First-principles data

PBEsol run on YGaAl2N4 (Cm), at the lattice parameters of InGaAl2N4 finished: static ε_r = 10.6
vdW-DF-cx run on ordered Ga0.2Al0.8As (Cm), -3% strain along [001], no Poisson relaxation finished: calculated minimum direct band gap = 1.633 eV
PBE run on ferroelectric LiNbO3 (R3c) finished: directionally averaged hole effective mass (harmonic mean) = 2.027 m₀
PBEsol run on gamma-TiCu (P4/nmm), biaxial ε_∥ = +1.5%, (110) plane finished: perpendicular strain ε_⊥ along the (110) normal = -1.116 %
MACE-MPA-0+D3(BJ) (machine-learned potential) run on greenockite (CdS), under uniaxial strain of +1% in the [11-20] direction finished: cell volume per atom = 25.4 Å³ per atom; vs measured: unstrained CdS (P63mc): volume 25.12 Å³/atom (diffraction)
HSE06 run on Mg5ZnO6 (Cm) finished: calculated minimum direct band gap = 4.681 eV
PBE run on TaNbN (P4/nmm), under uniaxial strain of -1.6% in the [110] direction finished: DOS within ~0.2 eV of E_F = 0.568 states/eV per atom
PBE run on Sr2TiSnO6 (P4/m), biaxial ε_∥ = -1.5%, (110) plane finished: cell volume per atom = 12.8 Å³ per atom
rVV10 run on GeBi2Sb2Se7 (P3m1), biaxial ε_∥ = +0.5%, (0001) plane finished: cell volume per atom = 28.3 Å³ per atom
r²SCAN run on Nb2WMoSi8 (Cmm2) finished: DOS within ~0.4 eV of E_F = 0.254 states/eV per atom
PET-OMat-S (machine-learned potential) run on HfPtSi2 (Pmma) finished: cell volume per atom = 16.3 Å³ per atom
PBEsol run on B4 MgO finished: modulus of rigidity (Hill average) = 41.08 GPa, isotropic Young's modulus in the Voigt–Reuss–Hill (VRH) scheme = 110.0 GPa, C11 = 195.3 GPa, C12 = 104.2 GPa, C13 = 99.89 GPa; vs measured: MgO (Fm-3m): Young's modulus 332 GPa (298 K, Irtran 5); MgO (rock salt, Fm-3m): shear modulus 130.3 GPa (single crystal, 300 K, Brillouin light scattering with XRD)
r²SCAN run on Cs4TiSe4 (P-43m) finished: formation energy = -1.44 eV per atom
MACE-MPA-0 (machine-learned potential) run on ordered InAs0.5Sb0.5 (P-4m2) finished: cell volume per atom = 32.9 Å³ per atom
r²SCAN run on TiVSi (R3m), under 12 GPa pressure finished: cell volume per atom = 14.5 Å³ per atom
PBE run on ordered GeS0.5Se0.5, nanosheet (remark: without LO-TO splitting) finished: top zone-centre optical mode = 300 1/cm
r²SCAN run on InGa3Al2P6 (Pm), under uniaxial strain of +1% in the [010] direction finished: directionally averaged hole effective mass (harmonic mean) = 0.275 m₀
GW (G0W0 from PBE) run on 3C-SiC (F-43m), +1.5% biaxial strain in the (110) plane finished: calculated minimum direct band gap = 5.340 eV; vs measured: unstrained SiC (3C, F-43m): smallest direct gap 6.0 eV (298 K)
PBEsol run on Co6Pd (C2/m), biaxially strained by -3% in the (100) plane, cell otherwise fixed finished: DOS within ~0.2 eV of E_F = 1.023 states/eV per atom, spin polarization around the Fermi energy = -67.47 %, maximum spin magnetic moment on a single atom = 1.629 Bohr magnetons, average in-plane normal stress (+ tensile, − compressive) = -18.02 GPa
PBE run on ordered Ba0.5Sr0.5VO3 (P-6m2) finished: net spin moment = 0.05 Bohr magnetons per atom
MS2 run on Sr2CrN3 (P-1) (remark: doubtful) finished: directionally averaged hole effective mass (harmonic mean) = 2.582 m₀
PBE run on Ti3W9Al4 (C2), -0.8% biaxial strain in the (001) plane finished: maximum first-shell bond length around titanium = 3.123 Å, perpendicular strain ε_⊥ along the (001) normal = 0.447 %
BLYP run on Si7C3 (R3m), -0.75% biaxial strain in the (0001) plane (remark: doubtful) finished: strain-induced change in total energy = 0.899 meV atom⁻¹
r²SCAN run on monoclinic LaTaO4, under uniaxial strain of +0.5% in the [010] direction finished: cell length a = 7.662 Å, unit-cell parameter b = 5.604 Å, cell parameter along the c axis = 7.807 Å, ρ_calc = 7.758 g/cm3, mean nearest-neighbour distance = 2.033 Å, shortest bond length from O to its first coordination sphere = 1.922 Å; vs measured: LaTaO4 (monoclinic P21/c): a = 7.63, b = 5.579, c = 7.822 Å (ceramic, 303 K, powder diffraction, on the paper's own axes)